ordered Cs₁.₅Li₁.₅As in R3̄m
functional: MACE-MPA-0 (machine-learned potential)
min. optical phonon freq. at Γ (imag. as negative): 29.73 cm-1

L12 triiron aluminide
functional: MACE-MPA-0 (machine-learned potential)
GH: 43.42 GPa
aggregate Young's modulus Y (VRH): 119.8 GPa
c11: 172.8 GPa
c12: 163.2 GPa
c44: 122.7 GPa
Poisson's ratio (Voigt–Reuss–Hill average): 0.380
measured: Fe3Al (Fm-3m): Young's modulus 141 GPa

SrLaAgSe3 in C2/m, +0.75% biaxial strain in the (010) plane
functional: r²SCAN
average volume per atom: 28.5 Å^3/atom

hcp elemental iron in P6₃/mmc
functional: r²SCAN
theoretical band gap Eg: 0.00 eV
measured: Fe (phase not stated): band gap 0 eV (a metal, no gap)

Nb5CuAl4 in P4/mmm, +1.6% biaxial strain in the (110) plane
functional: PBEsol
density of states N(E) averaged over approximately EF ± 0.2 eV: 0.575 states/eV per atom
E_strain: 1.118 meV/atom
average of the two in-plane principal stresses (tension taken as positive): 0.971 GPa

WNi2Si3 in Pmc21
functional: LDA
theoretical band gap Eg: 0.00 eV

SrAl₂TiO₆ in R32, in the SrAl₂ZrO₆ lattice
functional: r²SCAN
electron effective mass: 1.41 m₀

Sr₂RhZn in P2₁/m
functional: PBEsol
density of states N(E) averaged over approximately EF ± 0.2 eV: 0.459 states/eV per atom
relative total energy (R3m phase taken as zero): 33.52 meV/atom

Mg4InSe5 in I4/mmm
functional: PET-OMAD-S (machine-learned potential)
incompressibility: 59 GPa

GaAl2Sb3 in P3m1
functional: optPBE-vdW
GH: 27.95 GPa
aggregate Young's modulus Y (VRH): 69.91 GPa
c11: 88.27 GPa
c12: 30.87 GPa
c13: 19.77 GPa

Ba₂CuSi₂O₇ in P4̄2₁m, pressurized to 2 GPa
functional: AK13
maximum local spin moment: 0.683 Bohr magnetons

Ir₃Pd₅ in P4/mmm
functional: PBEsol
average volume per atom: 14.3 Å^3/atom

Rh₅CuAl₆ in Cmmm
functional: PBEsol
min. optical phonon freq. at Γ (imag. as negative): 88.58 cm-1

CaTiH₄ in R3̄m
functional: PBEsol
density ρ: 2.782 g/cm3
mean distance to the closest neighbouring atom: 1.953 Å
a-axis length: 3.344 Å
lattice parameter c: 17.00 Å
average distance from the Ca site to its 8 nearest neighbors: 2.211 Å

V3As2 in P4/m, -1.5% biaxial strain in the (110) plane
functional: PBEsol
average volume per atom: 13.8 Å^3/atom
measured: unstrained V3As2 (P4/m): volume 14.78 Å³/atom (diffraction)

Cd₇S₃Te₄ in R3m
functional: HSE06
theoretical band gap Eg: 0.84 eV

Ag₂CdHfSSe₃ in Amm2
functional: PBEsol
theoretical band gap Eg: 0.79 eV

Y₆C₂N in C2/m
functional: r²SCAN
a-axis length: 15.87 Å
unit cell dimension b: 3.587 Å
lattice parameter c: 7.310 Å
density ρ: 4.721 g/cm3
mean distance to the closest neighbouring atom: 2.451 Å
cell angle beta (conventional cell): 105.0 degrees

Sc2PBi in P63/mmc
functional: SCAN
density of states N(E) averaged over approximately EF ± 0.2 eV: 0.484 states/eV per atom

NbPt3 in Pm-3m, on the lattice of NbIr3
functional: r²SCAN
incompressibility: 353 GPa

Co₂PdPtFe₈ in C2/m
functional: MACE-MPA-0 (machine-learned potential)
average volume per atom: 12.6 Å^3/atom

BaLu₂O₄ in Fd3̄m
functional: TASK
directionally averaged hole effective mass (harmonic mean): 1.475 m₀

Nb₆MnAl in Pm3̄
functional: PET-OMat-S (machine-learned potential)
incompressibility: 176 GPa

Al4N2AsSb in P3m1, at 15 GPa
functional: LDA
theoretical band gap Eg: 0.00 eV